According to hybrid DFT (HSE06), Zn substituting for Ag in AgIBr2 (C2/m) (1 in 8) has a calculated maximum gap around the Fermi energy of 0.786 eV and a calculated HOMO-LUMO gap of 0.000 eV. According to DD-RSH-CAM, β-InSe has a calculated maximum gap around the Fermi energy of 1.521 eV and a calculated HOMO-LUMO gap of 1.521 eV. Experimentally, it has a band gap of 1.27 eV (300 K, optical absorption). According to LC-ωPBE, ordered HgS0.25Te0.75 (P-4m2) has a calculated maximum gap around the Fermi energy of 4.332 eV and a calculated HOMO-LUMO gap of 4.332 eV. At the MS0 level, Cs3H2Br (P-3m1) shows a calculated maximum gap around the Fermi energy of 3.434 eV and a calculated HOMO-LUMO gap of 3.434 eV. According to hybrid DFT (HSE06), a Nb_{Y}^× center in YNbO4 (P2/c) (24-site supercell) has a calculated maximum gap around the Fermi energy of 2.591 eV, a calculated HOMO-LUMO gap of 1.479 eV, a total spin magnetic moment of the cell of 2 μB and a largest local spin magnetic moment μ_spin of 0.621 μB. Experimentally, undoped YNbO4 (C2/c) has a band gap of 4.1 eV. At the DFT (PBEsol) level, NaBeP (P6_3/mmc) shows a calculated maximum gap around the Fermi energy of 1.417 eV and a calculated HOMO-LUMO gap of 1.417 eV. According to DD-r2SCANH, HfTi2SiO8 (P2/m) has a calculated maximum gap around the Fermi energy of 3.787 eV and a calculated HOMO-LUMO gap of 3.787 eV. At the r2SCAN+D3(BJ) level, a neutral Mg interstitial in KMgAuSe2 (P2/c) (30-atom cell) shows a calculated maximum gap around the Fermi energy of 1.884 eV and a calculated HOMO-LUMO gap of 1.884 eV.